Computed values

GeSSe, two-dimensional structure, same cell size and shape as SnSSe by PBEsol => mean NN distance 2.541 angstrom, thickness t measured between outermost atomic centres 2.759 angstrom, average nearest-neighbor distance at the 6-coordinate Ge site 2.553 angstrom
H2MnO2, two-dimensional structure by PBE+D2 => E_vac − EF 1.93 eV
C15 ZrFe2 (Fd-3m) by PBEsol => C44 88.46 GPa, maximum spin magnetic moment on a single atom 1.730 Bohr magnetons, Poisson's ratio (Voigt–Reuss–Hill average) 0.314, polycrystalline longitudinal sound velocity 5.808 km s⁻¹, transverse wave speed cT in a polycrystalline solid 3.026 km s⁻¹, θD from the mean sound velocity 420.1 K [experiment: ordered moment 2.11 μB (for Fe, leaving out a diffuse negative magnetisation, at 4.2 K, by polarised neutron diffraction, on a single crystal), Poisson's ratio 0.26 (polycrystal, derived from the sound-velocity E and G of Okada et al.), longitudinal speed of sound 5.674 km/s (polycrystal, 99.1% dense, ultrasonic), transverse speed of sound 3.14 km/s (on a polycrystal), Debye temperature 432 K (polycrystal, from elastic constants, from sound velocities)]
B20 CoGe by MS2 => theoretical bandgap energy 0.00 eV [experiment: band gap 0 eV (metallic, no gap)]
lead cadmium telluride Pb3CdTe4 (Imma, #74) by r2SCAN => cell volume per atom 33.3 Å³ per atom
Cu2InGaO4 (P-3m1), +0.5% uniaxial strain along [0001] by LDA => theoretical bandgap energy 0.36 eV
Ca2WTeO8 (I-4) by SevenNet-0 (machine-learned potential) => bulk modulus K 69 GPa
CsBe2BO3F2 (R32, #155) by PBE => minimum optical phonon frequency ω_min at the Γ point (imaginary modes negative) 66.42 cm^-1, average high-frequency dielectric constant 2.274, mean long-wavelength refractive index 1.508, double refraction (ne − no) -0.067 [experiment: size of the birefringence 0.058 (at 1014 nm)]
VCoB2 (I-4m2) by SevenNet-l3i5 (machine-learned potential) => enthalpy of formation -0.64 eV per atom
Pb2SbVO6 (Pmm2, #25), +1% axial strain in the [010] direction by SevenNet-0 (machine-learned potential) => cell volume per atom 13.6 Å³ per atom
YGaO3 (P63cm), on the lattice of ScGaO3 by r2SCAN => C44 116.0 GPa, Poisson's ratio (Voigt–Reuss–Hill average) 0.357, polycrystalline longitudinal sound velocity 7.870 km s⁻¹, transverse wave speed cT in a polycrystalline solid 3.708 km s⁻¹, θD from the mean sound velocity 561.0 K
Ta-Ir-Co compound TaIrCo2 (P4/mmm, #123) by r2SCAN => enthalpy of formation -0.31 eV per atom
ordered In0.5Al1.5NP (Pm, #6) by PET-OMat-S (machine-learned potential) => cell volume per atom 16.2 Å³ per atom
Cs-I by vdW-DF2 => theoretical bandgap energy 0.00 eV [experiment: band gap 0 eV (bcc, a metal, no gap)]
Ba-Mn-Bi compound BaMn2Bi2 (I4/mmm, #139), (100) biaxial strain, ε∥ = +3.6%, ε⊥ = 0 by r2SCAN => maximum spin magnetic moment on a single atom 4.198 Bohr magnetons [experiment: BaMn2Bi2 (I4/mmm): ordered moment 3.83 μB (for Mn, at 4 K, by neutron diffraction, on a single crystal)]
ordered Hf0.4Zr0.6N (I4/mmm, #139) by SCAN (remark: doubtful: it includes the strain energy of another functional's geometry) => enthalpy of formation -1.98 eV per atom
barium hafnium titanium oxide Ba3HfTi2O9 (Amm2, #38), -1% axial strain in the [001] direction by MACE-MPA-0 (machine-learned potential) => cell volume per atom 13.7 Å³ per atom
K2ZrMoO6 (P4/mmm) by PBE => electronic density of states near the Fermi level (within about 0.2 eV) 0.108 states/eV per atom
HfTiZr2O8 (I-42m), +1.5% biaxial strain in the (110) plane by PBE => static dielectric constant κ 38.8
A15 V3Sn (Pm-3n), +1.5% biaxial strain in the (001) plane by PBE => cell volume per atom 15.5 Å³ per atom [experiment: unstrained V3Sn (Pm-3n): volume 15.35 Å³/atom (diffraction)]
tantalum niobium sulfide TaNbS5 (P2/m, #10) by MACE-MPA-0 (machine-learned potential) => cell volume per atom 26.5 Å³ per atom
indium gallium aluminum nitride InGa3Al2N6 (Cm, #8) by PBEsol => unit-cell parameter a 16.78 angstrom, cell length b 3.207 angstrom, lattice constant c 5.206 angstrom, theoretical density 5.479 g/cm3, mean NN distance 1.927 angstrom, β angle of the conventional unit cell 90.24 °
ordered Sn0.75Ge0.25S0.25Se1.75, two-dimensional structure by PBE => theoretical direct gap Eg,dir 0.573 eV
ordered Mg0.75Hg0.25O (Cm, #8) by PBE (remark: doubtful) => hole effective mass (harmonic mean over directions) 2.582 m_e